Simulation summary

PbTa3 (Cmcm) / DFT (PBEsol) / density of states within about 0.2 eV of the Fermi level 0.587 states/eV per atom
In4S4TeSe (Imm2) / DFT (PBEsol) / lowest optical phonon at the zone centre (negative if imaginary) 32.75 cm⁻¹ / mean electronic relative permittivity 5.631 / long-wavelength refractive index (mean over directions) 2.373
GaAlCs2F8 (I4/mmm) / r2SCAN+D4 / electron effective mass 0.56 electron masses
CuIr2Sc3 (Cmmm) / DFT (r2SCAN) / formation energy -0.87 eV per atom
ordered Mg0.4Cd0.6Te (R-3m) / DFT (r2SCAN) / density of states within about 0.2 eV of the Fermi level 0.259 states/eV per atom
PdCoFe2 (Cmmm) / PET-OMat-S (machine-learned potential) (remark: without LO-TO splitting) / highest zone-center phonon 287 cm⁻¹
NiCoLaP2 (I-4m2), (001) biaxial strain, ε = +2% / DFT (r2SCAN) (remark: doubtful: two programs disagree under PBEsol) / lattice constant c 10.83 Å / strain normal to the (001) plane -2.719 %
MgAl2O4 (Cmcm), +1% uniaxial strain along [001] / DFT (PBEsol) / lowest optical phonon at the zone centre (negative if imaginary) 113.4 cm⁻¹ / mean electronic relative permittivity 3.335 / long-wavelength refractive index (mean over directions) 1.826; vs experiment: unstrained MgAl2O4 (Fd-3m): electronic permittivity = 2.95 (square of refractive index, labelled sodium D line); unstrained MgAl2O4 (spinel, Fd-3m): refractive index = 1.719 (at 589 nm, natural mineral)
AlNiSc (P-62m) / optPBE-vdW / formation energy -0.67 eV per atom
Cu2TlInSe4 (I-4) / DFT-LDA / energy of mixing from CuInSe2 and CuTlSe2 in the I-42d structure 0.872 meV/atom
MgLiP (R-3m) / SCAN+rVV10 / formation energy -0.90 eV per atom
CaCo2Si2 (I4/mmm), on the lattice of CaAg2Si2 / HSEsol / theoretical band gap 0.00 eV
Mo2IrNi (Pmmm) / DFT (PBEsol) / volume 13.7 Å³ per atom
MgCaSF2 (P4mm) / AM05 / volume 16.2 Å³ per atom
AlZn2SrGe (I4mm) / DFT-LDA / formation energy -0.38 eV per atom
ZrNi5 (Cmmm) / r2SCAN+rVV10 / formation energy -0.21 eV per atom; vs experiment: ZrNi5 (F-43m): formation enthalpy = -209.9 kJ/mol (powder, calorimetry)
PtIr2Ti3 (P4/mmm), (001) biaxial strain, ε = -2.4% / hybrid DFT (HSE06) / theoretical band gap 0.00 eV
InTe (Fm-3m), +2.4% biaxial strain in the (111) plane / MACE-MPA-0 (machine-learned potential) / energy relative to the unstrained cell 5.026 meV/atom / mean in-plane stress, positive in tension 1.058 GPa
NiSi2 (nickel disilicide) (Fm-3m), shear strain of +6.75% between the [110] and [001] directions / GFN1-xTB (tight binding) / energy relative to the unstrained cell 4.226 meV/atom / shear stress 0.841 GPa
FeIrRh3 (Cm) / DFT (PBEsol) (remark: not the ground state) / bulk modulus 274 GPa
GaCdAsS (R3m) / DFT (PBEsol) / lowest optical phonon at the zone centre (negative if imaginary) 49.81 cm⁻¹
Cs2SeF2Cl4 (I4/mmm), uniaxial [110] strain of +2.25% / hybrid DFT (HSE06) (remark: without LO-TO splitting) / highest zone-center phonon 475 cm⁻¹
Zn3CdS3Te (P3m1), uniaxial [1-100] strain of -0.75% / DFT (r2SCAN) / theoretical band gap 0.62 eV
wurtzite-derived MoZn3N4, (001) biaxial strain, ε = -3% / DFT (r2SCAN) (remark: without LO-TO splitting) / highest zone-center phonon 869 cm⁻¹
LaFClI (R3m) / PET-MAD-S 1.6+D3(BJ) (machine-learned potential) / lowest optical phonon at the zone centre (negative if imaginary) 77.16 cm⁻¹
CuAgPt2 (P4mm) / hybrid DFT (HSE06) (remark: doubtful: it includes the strain energy of another functional's geometry) / formation energy -0.06 eV per atom
In3Al4P4Bi3 (R3m) / hybrid DFT (HSE06) / theoretical band gap 0.00 eV
SnCuSb (P3m1) / WC / theoretical band gap 0.00 eV
Zr2CaTeO8 (Cmmm), (001) plane strained biaxially by +3%, remaining dimensions unchanged / DFT (PBEsol) (remark: without LO-TO splitting) / highest zone-center phonon 700 cm⁻¹
rocksalt cadmium oxide, (001) biaxial strain, ε = -1.2% / DFT (r2SCAN) / lowest optical phonon at the zone centre (negative if imaginary) 226.2 cm⁻¹
CdBiP (I212121) / SCAN / density of states within about 0.2 eV of the Fermi level 0.027 states/eV per atom
SnRbAs (P3m1) / hybrid DFT (HSE06) / theoretical band gap 0.70 eV